Calculated properties

Q: What does r2SCAN give for AuIn3Bi (space group R3m)?
A: The ΔE_f is -0.11 eV/atom.

Task: estimate the r²SCAN+rVV10 result for Cs2Se5 (space group P212121) (no spin).
Answer: ΔE_f -0.71 eV/atom

Experiment gives YOCl (P4/nmm) a formation enthalpy of -1005 kJ/mol (powder, 298 K, solution calorimetry in 4 N HCl).
Q: What does HSE06+D3 give for orthorhombic yttrium oxide chloride (space group Pmmn, #59)?
A: The ΔE_f is -3.31 eV/atom.

Task: estimate the r²SCAN+rVV10 result for trigonal IrNaO6Ru (space group P312, #149).
Answer: ΔE_f -1.08 eV/atom

Task: estimate the r2SCAN result for tetragonal BaMo2Nb2O12Sr3 (space group P4/n, #85).
Answer: ΔE_f -2.92 eV/atom

Task: estimate the r2SCAN result for monoclinic C2Na2O5 (space group P2_1, #4).
Answer: ΔE_f -1.72 eV/atom

Q: What does PBE give for Lu2MnSe4 spinel?
A: The ΔE_f is -1.40 eV/atom.

Task: estimate the PBE result for hexagonal B6TaZr2 (space group P6/mmm, #191).
Answer: ΔE_f -0.91 eV/atom

Q: What does r²SCAN+rVV10 give for Li2Ti2WOF14 (space group I41/a)?
A: The ΔE_f is -3.33 eV/atom.

Task: estimate the r²SCAN+rVV10 result for trigonal BaCl2S6V3 (space group P321, #150).
Answer: ΔE_f -1.46 eV/atom

Task: estimate the r2SCAN result for tetragonal Al2CrSe4 (space group P4_2/mnm, #136).
Answer: ΔE_f -0.87 eV/atom

Task: estimate the PBE result for orthorhombic Er3Ge3Pt2 (space group Cmcm, #63) (spin-unpolarized).
Answer: ΔE_f -1.06 eV/atom